r2SCAN+rVV10 gives rocksalt tantalum carbide a bulk modulus of 346 GPa. Experiment gives it a bulk modulus of 344 GPa (room-temperature experiment of Brown et al. 1966).
optB86b-vdW predicts that zinc-blende AlAs (space group F-43m) (remark: without LO-TO splitting) has a highest zone-center phonon of 351 cm-1. In the lab, it shows a highest zone-centre phonon of 363 cm⁻¹ (zinc blende, Raman).
r2SCAN+D4 predicts that PbVO$_3$Cl (space group #62) has a lattice constant a of 10.123 Å, a lattice constant b of 5.254 Å and a lattice constant c of 7.198 Å. Experiment gives it a = 10.03, b = 5.273, c = 7.173 Å (295 K, powder X-ray diffraction, on the paper's own axes).
r2SCAN, at 300 K with vibrations gives cerium copper silicide (CeCu2Si2) (space group I4/mmm) a volume of 16.6 Å³/atom. Measurements on it find a volume of 16.59 Å³/atom (198 K, diffraction).
optB88-vdW predicts that arcanite (potassium sulfate) has a volume of 15.3 Å³/atom. Measurements on it find a volume of 15.36 Å³/atom (200 K, diffraction).
vdW-DF2 predicts that rock-salt ZrC (space group Fm-3m) has a volume of 13.8 Å³/atom. In the lab, ZrC (Fm-3m) shows a volume of 12.98 Å³/atom (298 K, diffraction).
r2SCAN gives perite PbBiO$_2$Cl a cohesive energy of 3.82 eV per atom.
PBE0 gives rocksalt europium selenide (space group #225) (remark: of the electrons alone, at long wavelengths) a refractive index of 2.42 and a birefringence of 0.000. Experiment gives it a refractive index of 2.51 (at 589 nm).
PBE predicts that NaCl-type thulium monotelluride (4f electrons not frozen in the core) has a formation energy of -1.54 eV/atom.
vdW-DF-cx gives GdAg$_2$ (space group #139) a formation energy of -0.30 eV/atom.
G0W0@HSE06 predicts that Tl$_2$Hg$_3$S$_4$ (space group #15) (geometry: r2SCAN-rVV10) has a theoretical least direct gap of 2.72 eV.
r2SCAN+D3 predicts that antifluorite beryllium carbide has an isotropic shear modulus of 253 GPa, an isotropic Young's modulus of 544 GPa, an isotropic Poisson's ratio of 0.0733, an elastic constant C11 of 621 GPa, an elastic constant C12 of 8.1 GPa and an elastic constant C13 of 8.1 GPa. Measurements on it find a Young's modulus of 343 GPa (cubic, 293 K) and a Poisson's ratio of 0.1.